{"formula": "Hg2Zn3Se5", "sg": "Imm2", "xc": "r²SCAN", "E_form [eV/atom]": -0.60}
{"formula": "WAl5", "sg": "P6_322", "case": "silicon at the tungsten position, on 1 of 8 sublattice sites", "xc": "HSE", "electronic density of states near the Fermi level (within about 0.4 eV) [states/eV per atom]": 0.253}
{"formula": "Hf3TiPt6Ni6", "sg": "Fmm2", "xc": "r²SCAN", "average distance from Hf to its 12 nearest neighbors [angstrom]": 2.724}
{"formula": "Ni5AlSe2", "sg": "I4/mmm", "xc": "r2SCAN+rVV10", "volume per atom [Å3/atom]": 14.4}
{"formula": "Hf2ZrTaS8", "sg": "C2/m", "case": "neutral S vacancy (next to 2 Hf and 1 Zr), 36-atom cell", "xc": "r2SCAN+D3(BJ)-ATM", "electronic density of states near the Fermi level (within about 0.4 eV) [states/eV per atom]": 0.372}
{"formula": "Ag4Al5", "sg": "P-1", "case": "(100) surface, 16.1 Å film", "xc": "GGA-PBEsol", "surface energy per unit area [J/m2]": 1.13}
{"formula": "V2MnBr6", "sg": "C2/m", "xc": "DFT-LDA", "remark": "not the ground state; doubtful: it includes the strain energy of another functional's geometry", "E_form [eV/atom]": -1.01}
{"formula": "Na2SrSnCl6", "sg": "R3", "case": "neutral chlorine-site vacancy (site 1 of 2), 30-site supercell, all Δμ = 0 relative to the elemental phases", "xc": "r2SCAN+rVV10", "remark": "doubtful: it includes the strain energy of another functional's geometry", "formation energy E_f [eV]": 3.98}
{"formula": "Mg6Sc6Zr2Ti", "sg": "Fmmm", "xc": "SevenNet-0 (machine-learned potential)", "E_form [eV/atom]": -0.02}
{"formula": "Ba4PdSeI2", "sg": "P2/m", "case": "neutral Se-on-Pd antisite, 32-atom cell", "xc": "HSE03", "electronic density of states near the Fermi level (within about 0.4 eV) [states/eV per atom]": 0.619}
{"formula": "YAu8Al2", "sg": "C2/m", "case": "(110) face, 4.0 Å slab", "xc": "r²SCAN", "work function Φ [eV]": 4.55}
{"formula": "Ca2Ni3GaSi4", "sg": "P-4m2", "case": "hafnium at the calcium position, on 1 of 8 sublattice sites", "xc": "r2SCAN+SOC", "remark": "doubtful: it includes the strain energy of another functional's geometry", "ΔE_sub [eV]": -0.21}
{"formula": "Ti2Cu", "sg": "Fmmm", "xc": "PBEsol+DMFT", "largest screened d-shell local moment in the paramagnetic phase [μB]": 0.091, "largest instantaneous d-electron local moment [μB]": 1.673, "mass enhancement m*/m": 1.128}
{"formula": "CaCdPb", "sg": "P-62m", "case": "(10-10) face, 20.0 Å slab", "xc": "r²SCAN", "work function Φ [eV]": 3.18}
{"formula": "HgSe", "sg": "Cmc2_1", "xc": "vdW-DF2", "GH [GPa]": 9.19, "isotropic Young's modulus in the Voigt–Reuss–Hill (VRH) scheme [GPa]": 25.20, "ν (Hill average)": 0.372, "isotropic aggregate VP [km/s]": 2.576, "polycrystalline shear wave velocity [km/s]": 1.164, "Debye characteristic temperature from elastic data [K]": 120.3, "measured": "HgSe (F-43m): shear modulus = 14.8 GPa (isotropic average of measured elastic constants), Poisson's ratio = 0.361 (isotropic average of measured elastic constants); HgSe (zincblende, F-43m): Debye temperature = 151 K (from elastic constants, low-temperature limit)"}
{"formula": "PtAgCu2", "sg": "P4/mmm", "xc": "PET-OMat-S (machine-learned potential)", "E_form [eV/atom]": -0.06}
{"formula": "ZnCN2", "sg": "R-3m", "xc": "DSH", "calculated energy band gap [eV]": 4.53, "measured": "ZnCN2 (I-42d): band gap = 4.32 eV (indirect gap)"}
{"formula": "Pb3Se2Te", "sg": "P-3m1", "case": "(11-20) face, 8.8 Å slab", "xc": "r2SCAN+rVV10", "ionization potential [eV]": 4.91}
{"formula": "GeSi7", "sg": "Pmma", "case": "neutral silicon-on-germanium antisite defect, 32-atom simulation cell, Si-rich chemical potentials", "xc": "DFT-LDA", "remark": "doubtful: it includes the strain energy of another functional's geometry", "formation energy E_f [eV]": 0.04}
{"formula": "MgNiSn2", "sg": "Cmmm", "case": "(100) face, 11.5 Å slab", "xc": "HSE12s", "calculated energy band gap [eV]": 0.00}
{"formula": "SnSiGe2C4", "sg": "I2_12_12_1", "xc": "evGW@r2SCAN", "calculated energy band gap [eV]": 2.08}
{"formula": "L10 PtHg", "case": "(110) face, 8.4 Å slab", "xc": "MACE-MPA-0 (machine-learned potential)", "surface energy per unit area [J/m2]": 0.75}
{"formula": "Hf2Te3Se", "sg": "Pm", "xc": "r2SCAN+D3(BJ)", "volume per atom [Å3/atom]": 29.8}
{"formula": "SrLaPt2P2", "sg": "P-3m1", "case": "neutral lanthanum-site vacancy, 24-site supercell, all Δμ = 0 relative to the elemental phases", "xc": "HSE", "remark": "doubtful: it includes the strain energy of another functional's geometry", "formation energy E_f [eV]": 6.13}